Calculated properties

Calculations on the technetium aluminum silicide Tc₂AlSi [Fm-3m] with DFT (r2SCAN) yield a density ρ of 7.88 g/cm^3, an energy above the convex hull of competing phases of 196 meV/atom, a cohesion energy of 5.56 eV/atom and a total DOS at the Fermi energy of 0.79 per eV per atom. With hybrid DFT (HSE06), we obtain for Cu₃Hg₂S₂Cl₃ [C2/m] a calculated minimum direct band gap of 1.91 eV. Calculations on PbFCl-type europium oxychloride [P4/nmm] with DFT-PBE yield an enthalpy of formation of -2.60 eV/atom. Experimentally, it has a formation enthalpy of -903.4 kJ/mol (solution calorimetry in 1.000 N HCl). Calculations on Am2Mo3Si4 [P21/c] with DFT (r2SCAN) yield a net magnetic moment μ of 0.00 μB/atom. Calculations on the potassium lithium iron oxide K₂LiFeO₄ [C2] with DFT (r2SCAN) yield a volume of 14.5 Å3/atom. With r2SCAN+rVV10, we obtain for YNI [C2/m] a net magnetic moment μ of 0.00 μB/atom. With DFT (r2SCAN), we obtain for the calcium manganese technetium oxide Ca₂MnTcO₆ [P2₁/c] a largest atomic magnetic moment of 2.32 μB, a magnetisation μ0M of 0.00 T and a lowest energy among non-FM spin configurations, referenced to FM of -76 meV per magnetic atom. Calculations on the calcium uranium oxide Ca₄UO₅ [R-3m] with r2SCAN+U yield a density ρ of 5.61 g/cm^3, an energy above the convex hull of competing phases of 93 meV/atom and a total DOS at the Fermi energy of 0.15 per eV per atom. Calculations on BaCr(BO₃)(CO₃) [R3c] with DFT-PBE yield a net magnetic moment μ of 0.00 μB/atom. Calculations on KP2N3F2 [P31m] with DFT (r2SCAN) yield a bulk elastic modulus of 39 GPa. Calculations on TlPdBr3 [Pbam] with r2SCAN+rVV10 yield a density ρ of 6.68 g/cm^3 and a cohesion energy of 2.87 eV/atom. Calculations on o-MoRuP (nonmagnetic calculation) with DFT (r2SCAN) yield a density ρ of 9.39 g/cm^3, a cohesion energy of 5.66 eV/atom and a total DOS at the Fermi energy of 0.79 per eV per atom. Calculations on RbAl2AsO6 [P-31m] with r2SCAN+rVV10 yield a Debye average elastic wave velocity (vm) of 2.79 km s⁻¹, a maximum speed of sound in any direction of 8.81 km s⁻¹, a minimum acoustic velocity v_min over all propagation directions of 1.38 km s⁻¹, a longitudinal acoustic impedance of the polycrystalline aggregate of 22.0 MRayl and an amorphous limit of the lattice thermal conductivity at 300 K from the Cahill model of 1.04 W/m·K. Calculations on the lithium nickel manganese oxide Li₃NiMn₂O₆ [C2] with r2SCAN+U yield a volume of 8.8 Å3/atom. Calculations on FrRa₂SbBr₂ [P-3m1] with the RPA on the volume (on PBEsol's orbitals) yield a RPA equilibrium volume of 46.49 Å3/atom. With DFT (r2SCAN), we obtain for the cesium sodium manganese phosphide CsNaMn₄P₄ [I4mm] a net magnetic moment μ of 0.00 μB/atom. Calculations on CsSrBr3 [Pnma] (compare: mixture) with LDA against the same mixture yield a LDA energy relative to the mixture of competing phases of 31 meV/atom. With DFT-PBE, we obtain for BaMg₂FeTe₄Br [I4/mcm] a density ρ of 5.29 g/cm^3, a cohesion energy of 3.04 eV/atom and a total DOS at the Fermi energy of 0.12 per eV per atom. With hybrid DFT (HSE06), we obtain for the cesium gold sulfide CsAu₃S₂ [Cmcm] a calculated bandgap energy of 2.89 eV. Calculations on the strontium lanthanum niobium oxide SrLa₂Nb₂O₉ [R32] with DFT (r2SCAN) yield a density ρ of 6.34 g/cm^3, an energy above the convex hull of competing phases of 78 meV/atom and a cohesion energy of 6.76 eV/atom. Calculations on Tl₄HgSeS₂ [Ibam] with hybrid DFT (HSE06) yield a calculated bandgap energy of 0.49 eV. With DFT-PBE, we obtain for the molybdenum chromium carbide MoCr₂C₂ [Pnma] a modulus of elasticity in shear of 179 GPa and a modulus of elasticity of 454 GPa. With DFT (r2SCAN), we obtain for the sodium gadolinium copper oxide NaGdCu₆O₈ [Pm-3] a largest atomic magnetic moment of 6.86 μB and a magnetisation μ0M of 0.00 T. With DFT (r2SCAN), we obtain for Li2TiAg3 [P4/nmm] a net magnetic moment μ of 0.00 μB/atom. With hybrid DFT (HSE06), we obtain for K2ZnO2 [Ibam] an enthalpy of formation of -1.32 eV/atom. With r2SCAN+rVV10, we obtain for the barium silver fluoride BaAgF₆ [P-1] a density ρ of 5.33 g/cm^3, an energy above the convex hull of competing phases of -57 meV/atom and a cohesion energy of 3.64 eV/atom. Calculations on cobalt metaborate (CoB₂O₄) [C2/c] (double counting: following, kelvin: 600) with PBEsol+DMFT at 600 K yield a magnetic-ion share of the DMFT DOS at the gap edge where that share is smaller (0 if gapless or if a wide band sets the gap) of 86 % and a DMFT average long-lived local moment per Co atom of 2.9 μB. Calculations on lead iodide (PbI₂) [P2₁/c] with r2SCAN+rVV10 yield a volume of 39.8 Å3/atom. Experimentally, PbI2 (R-3m) has a volume of 41.84 Å³/atom (diffraction). With r2SCAN+rVV10, we obtain for alpha-palladium(II) chloride [Pnnm] an enthalpy of formation of -0.67 eV/atom. Experiment gives PdCl2 (Pnnm) a formation enthalpy of -189.9 kJ/mol (298 K). Calculations on antimony trifluoride (SbF₃) [Ama2] with r2SCAN+rVV10 yield a volume of 15.5 Å3/atom. As measured, it has a volume of 16.76 Å³/atom (diffraction). With DFT-PBE, we obtain for LiAuO2 [C2/m] a volume of 11.8 Å3/atom. With DFT-PBE, we obtain for lithium iron silicate (Li₂FeSiO₄) [Pmn2₁] a net magnetic moment μ of 0.00 μB/atom.